Calculated properties

At the PBEsol+SOC level, rhombohedral OsKF6 in R-3m, no. 166 shows a largest local spin magnetic moment μ_spin of 2.021 μB and a maximum magnitude of the site-projected orbital moment of 0.145 μB. At the PBEsol+SOC level, tetragonal NiCu2I4 in I-42m, no. 121 shows a largest local spin magnetic moment μ_spin of 0.839 μB and a maximum magnitude of the site-projected orbital moment of 0.033 μB. According to SCAN+rVV10, rhombohedral ZrCoF6 in R-3, no. 148 (at 3 GPa) has a largest local spin magnetic moment μ_spin of 2.770 μB. According to HLE17, triclinic CuCs3F6 in P-1, no. 2 (at 4 GPa) has a largest local spin magnetic moment μ_spin of 0.988 μB. At the r2SCAN+SOC level, Ba2LaRuO6 in P-1 (remark: not the ground state) shows a largest local spin magnetic moment μ_spin of 2.093 μB and a maximum magnitude of the site-projected orbital moment of 0.022 μB. Experiment gives it an ordered moment of 1.96 μB (powder, for Ru, neutron diffraction). According to DFT (PBEsol), FeTaO4 in I-4m2 (-2.4% biaxial strain in the (001) plane) (remark: doubtful: the result may have an error that comes from the set-up or the analysis) has a largest local spin magnetic moment μ_spin of 3.565 μB. In the lab, unstrained FeTaO4 (P42/mnm) shows an ordered moment of 2.96 μB (for Fe, 77 K). According to HSE06 hybrid DFT, rhombohedral OsPbF6 in R-3, no. 148 has a largest local spin magnetic moment μ_spin of 1.692 μB. According to HSE06 hybrid DFT, VAlO3 in R-3 has a largest local spin magnetic moment μ_spin of 1.647 μB. At the PBEsol+SOC level, rhombohedral FeLa2LiO6 in R-3, no. 148 (remark: not the ground state) shows a largest local spin magnetic moment μ_spin of 2.280 μB and a maximum magnitude of the site-projected orbital moment of 0.001 μB. According to r2SCAN meta-GGA, cubic SnNi2O4 in Fd-3m, no. 227 (lattice parameters set to Ni2GeO4 values) has a largest local spin magnetic moment μ_spin of 1.644 μB. According to HISS, rhombohedral RhKF6 in R-3, no. 148 has a largest local spin magnetic moment μ_spin of 1.268 μB. At the mTASK level, monoclinic wolframite-type WCuO4 (remark: not the ground state) shows a largest local spin magnetic moment μ_spin of 0.725 μB. Experiment gives WCuO4 (triclinic cuproscheelite, P-1) an ordered moment of 0.67 μB (for Cu).